Computed values

With r2SCAN, we obtain for IrB3S3 (space group #148) an average volume per atom of 12.1 Å3/atom.
Calculations on MnV2O6 (space group I4/mmm) with PBE yield an average volume per atom of 28.1 Å3/atom. In the lab, MnV2O6 (C2/m) shows a volume of 11.39 Å³/atom (diffraction).
Calculations on CuInSnS4 (space group #74) with r2SCAN+rVV10 yield an average volume per atom of 20.5 Å3/atom.
Calculations on CaHg2 (space group #191) with r2SCAN yield an average volume per atom of 25.2 Å3/atom.
With r2SCANh, we obtain for Ag3F8 (space group #14) an average volume per atom of 13.6 Å3/atom. Experimentally, it has a volume of 13.71 Å³/atom (diffraction).
Calculations on VFe3 (space group #136) with r2SCAN yield an average volume per atom of 12.1 Å3/atom.
With r2SCAN, we obtain for Sr5Ca2Al7 (space group R-3m) an average volume per atom of 29.1 Å3/atom.
Calculations on PaNSe (space group #129) with r2SCAN+rVV10 yield an average volume per atom of 17.5 Å3/atom.
With r2SCAN, we obtain for NaPtGe (space group P213) an average volume per atom of 23.3 Å3/atom.
Calculations on MgFeNi2B2 (space group P62) (no spin) with r2SCAN yield an average volume per atom of 9.8 Å3/atom.
With PBE, we obtain for zinc-blende BP (space group F-43m) an average volume per atom of 11.8 Å3/atom. When it is measured, the volume is 11.77 Å³/atom (diffraction).
Calculations on SrCu2GeSe4 (space group #40) with r2SCAN yield an average volume per atom of 26.0 Å3/atom.